Computed values

* orthorhombic Sn2MgO3 (Pmn2_1, orthorhombic), +1% (001) biaxial strain: HSE06 threshold energy for strong absorption (10 per micrometer) 2.444 eV, reflectance (589 nm) 20.77 %, refractive index n (λ = 589 nm) 2.674, extinction coefficient κ (λ = 589 nm) 0.009, refractive index n (λ = 193 nm) 1.694, extinction coefficient κ (λ = 193 nm) 0.870
* hexagonal molybdenum disulfide (P-6m2, hexagonal), +1.5% (0001) biaxial strain: HSE06+D3 unit-cell parameter a 3.181 Å, c-axis length 19.12 Å, mass per unit volume 4.760 g/cm3, mean NN distance 2.392 Å, min. Mo–1NN distance 2.392 Å, first-shell Mo bond distance (max.) 2.392 Å; vs experiment: unstrained MoS2 (hexagonal, molybdenite, P63/mmc): density = 5.06 g/cm³ (288 K)
* orthorhombic Mo3ReS6Te2 (Imm2, orthorhombic), -1.5% (010) biaxial strain: rev-vdW-DF2 density of states within about 0.4 eV of the Fermi energy 0.259 states/eV per atom, energy relative to the unstrained structure 5.737 meV atom⁻¹, mean biaxial stress (tension positive) -3.141 GPa
* hexagonal PuRu3B2 (P6/mmm, hexagonal): MACE-MPA-0 (machine-learned potential) bulk modulus K 191 GPa
* rhombohedral Te2Se (R3m, rhombohedral), -1.2% (0001) biaxial strain: PET-OMat-S+D3(BJ) (machine-learned potential) volume per atom 28.9 Å^3/atom
* orthorhombic V3AlN (Cmcm, orthorhombic), same cell size and shape as V3GaN: r2SCAN+rVV10 density of states within about 0.2 eV of the Fermi energy 0.764 states/eV per atom
* NbAuGa (P63/mmc): PBEsol calculated VBM–CBM gap 0.00 eV
* tetragonal MgCdY6Al4 (P4/mmm, tetragonal): MACE-MPA-0 (machine-learned potential) G_H 31.33 GPa, Young's modulus (Voigt–Reuss–Hill average) 79.00 GPa, stiffness matrix element C11 79.62 GPa, stiffness matrix element C12 42.89 GPa, stiffness matrix element C13 45.83 GPa, stiffness matrix element C33 67.74 GPa
* monoclinic LaYFe2CSi2 (Cm, monoclinic), uniaxially strained by +2.4% along [010]: r2SCAN first-shell C bond distance (max.) 1.782 Å, mean strain normal to the load axis -0.871 %
* monoclinic ruthenium tetroxide (C2/c, monoclinic), +2% (001) biaxial strain: HSE06+D3 volume per atom 16.9 Å^3/atom
* triclinic C32H30O8S2 (P-1, triclinic), under 0.5 GPa pressure: rVV10 unit-cell parameter a 4.961 Å, lattice constant b 10.32 Å, c-axis length 13.26 Å, mass per unit volume 1.523 g/cm3, mean NN distance 1.164 Å, min. C–1NN distance 1.086 Å; vs experiment: C32H30O8S2 (P-1): a = 5.055, b = 10.551, c = 13.479 Å (single crystal, 100 K, single-crystal X-ray diffraction, on the paper's own axes)
* C7H4NiO2S7 (C2/c): optB88-vdW+U hole effective mass m_h* harmonically averaged over directions 3.403 mₑ
* lime (calcium oxide), -2.4% (110) biaxial strain: HSE12 volume per atom 13.3 Å^3/atom; vs experiment: unstrained CaO (Fm-3m): volume = 13.95 Å³/atom (298 K, diffraction)
* rhombohedral hafnium disulfide (R-3m, rhombohedral): rev-vdW-DF2 stiffness matrix element C33 38.01 GPa, stiffness matrix element C44 6.06 GPa, Poisson's ratio (Hill) 0.256
* In2GaAlO6 (Cm), -0.5% biaxial strain in the (010) plane: PBEsol CBM effective mass 0.23 mₑ
* rutile vanadium dioxide, magnetic moments in a 90° spiral: PBEsol maximum site-projected spin moment 0.679 Bohr magnetons, energy with respect to the calculation started from parallel spins 47.25 meV per V atom, density of states within about 0.4 eV of the Fermi energy 0.731 states/eV per atom
* Mg2TaN3 (Cmce): HSE06 calculated lowest direct band-gap energy E_dir 2.713 eV
* CsNa2As (R-3m): r2SCAN volume per atom 34.3 Å^3/atom
* V4Nb2MoWSe16 (Amm2): optB88-vdW net magnetization 0.16 μB per atom
* hexagonal Ga4SiC4 (P6_3mc, hexagonal), +0.75% (0001) biaxial strain: HSE06 unit-cell parameter a 3.324 Å, c-axis length 22.61 Å, mass per unit volume 5.450 g/cm3, mean NN distance 1.971 Å, min. C–1NN distance 1.882 Å, first-shell C bond distance (max.) 2.178 Å
* hexagonal GaBN2 (P-6m2, hexagonal): BEEF-vdW (remark: doubtful: it relaxed to a cell whose proportions differ from the given one's by over 8%) volume per atom 14.6 Å^3/atom
* orthorhombic SnSi3O8 (Cmmm, orthorhombic): G0W0+BSE refractive index n at 589 nm with electron-hole interaction 1.842
* FePt6Ni (P4/mmm), +1% biaxial strain in the (001) plane: r2SCAN net magnetization 0.79 μB per atom
* orthorhombic Mn5Ir (Amm2, orthorhombic), same cell size and shape as Mn5Ni: LAK density of states within about 0.2 eV of the Fermi energy 0.994 states/eV per atom
* orthorhombic vanadium monoselenide (Cmcm, orthorhombic), uniaxially strained by -1.5% along [010]: MACE-MPA-0 (machine-learned potential) (remark: doubtful: it relaxed to a cell whose proportions differ from the given one's by over 8%) volume per atom 17.9 Å^3/atom; vs experiment: unstrained VSe (P63/mmc): volume = 16.59 Å³/atom (diffraction)
* CH3N3O2S (P-1), +1% uniaxial strain along [001]: HSE06+D3 calculated VBM–CBM gap 5.78 eV
* Sc3HfN4 (Cmmm): PBEsol volume per atom 11.2 Å^3/atom
* orthorhombic TiSe5 (Cmcm, orthorhombic), -1.2% (010) biaxial strain: rev-vdW-DF2 energy relative to the unstrained structure 3.114 meV atom⁻¹, mean biaxial stress (tension positive) -1.673 GPa
* double perovskite strontium aluminum tantalate (Fm-3m, cubic), +1.5% (110) biaxial strain: PET-OMAD-S (machine-learned potential) energy relative to the unstrained structure 5.730 meV atom⁻¹, mean biaxial stress (tension positive) 5.091 GPa
* cubic CdNbF6 (Fm-3m, cubic): LDA (remark: without LO-TO splitting) highest-frequency Γ mode without LO–TO splitting 699 cm-1
* HfTaSeTe3 (Pm), +1% biaxial strain in the (001) plane: r2SCAN+rVV10 density of states within about 0.2 eV of the Fermi energy 0.450 states/eV per atom, energy relative to the unstrained structure 1.907 meV atom⁻¹, mean biaxial stress (tension positive) 1.041 GPa
* Zr6CBi (R-3), on the lattice of Zr6CSb: r2SCAN stiffness matrix element C33 198.9 GPa, stiffness matrix element C44 55.05 GPa, Poisson's ratio (Hill) 0.287, polycrystalline longitudinal sound velocity 5.057 km/s, S-wave velocity of the polycrystalline material 2.765 km/s, Θ_D (elastic) 332.8 K